First-principles data

Calculations on CsSnF$_{3}$ (space group No. 161) with r2SCAN yield a computed smallest direct gap of 4.321 eV.

With optB88-vdW, we obtain for Ga$_{4}$C$_{3}$ (space group No. 166) (-1.6% biaxial strain in the (0001) plane) (remark: doubtful: the gap is so narrow that the bands may be crossed or inverted) a computed smallest direct gap of 1.226 eV.

Calculations on InSiTe3 (space group P-31m) (-2.4% uniaxial strain along [1-100], other dimensions held) with rVV10 (remark: doubtful: the gap is so narrow that the bands may be crossed or inverted) yield a computed smallest direct gap of 0.463 eV.

With r2SCAN, we obtain for ordered Ca$_{2}$NCl$_{0.5}$I$_{0.5}$ (space group No. 166) a computed smallest direct gap of 2.756 eV.

Calculations on rutile GeO2 (space group P42/mnm) with PBEsol yield a computed smallest direct gap of 1.561 eV. Experimentally, it has a band gap of 4.68 eV (rutile, 10 K, optical absorption).

Calculations on 1T-HfSe$_{2}$ with r²SCANh yield a computed smallest direct gap of 2.317 eV. Experiment gives HfSe2 (P-3m1) a smallest direct gap of 2.02 eV (1T, reflectivity).

With PBEsol, we obtain for Mg$_{2}$C$_{3}$ (space group No. 12) (+2.4% uniaxial strain along [001]) a computed smallest direct gap of 2.078 eV.

Calculations on antifluorite Mg$_{2}$C (+3% biaxial strain in the (001) plane, other dimensions held) with BLYP yield a computed smallest direct gap of 1.037 eV.

Calculations on roquesite (CuInS$_{2}$) (+3% biaxial strain in the (001) plane) with HSE06 yield a computed smallest direct gap of 1.108 eV. In the lab, unstrained CuInS2 (I-42d) shows a band gap of 1.5 eV (optical absorption and thermoreflectance).

With LDA, we obtain for YScInN$_{3}$ (space group No. 156) (-2.25% biaxial strain in the (10-10) plane) a computed smallest direct gap of 1.819 eV.

Calculations on BaS$_{2}$ (space group No. 71) (+2.4% biaxial strain in the (010) plane) with HSE06 yield a computed smallest direct gap of 2.445 eV, an energy relative to the unstrained cell of 5.767 meV/atom and a mean in-plane stress, positive in tension of 1.272 GPa.

With r²SCANh, we obtain for zinc metaborate (space group C2/c) a computed smallest direct gap of 6.460 eV.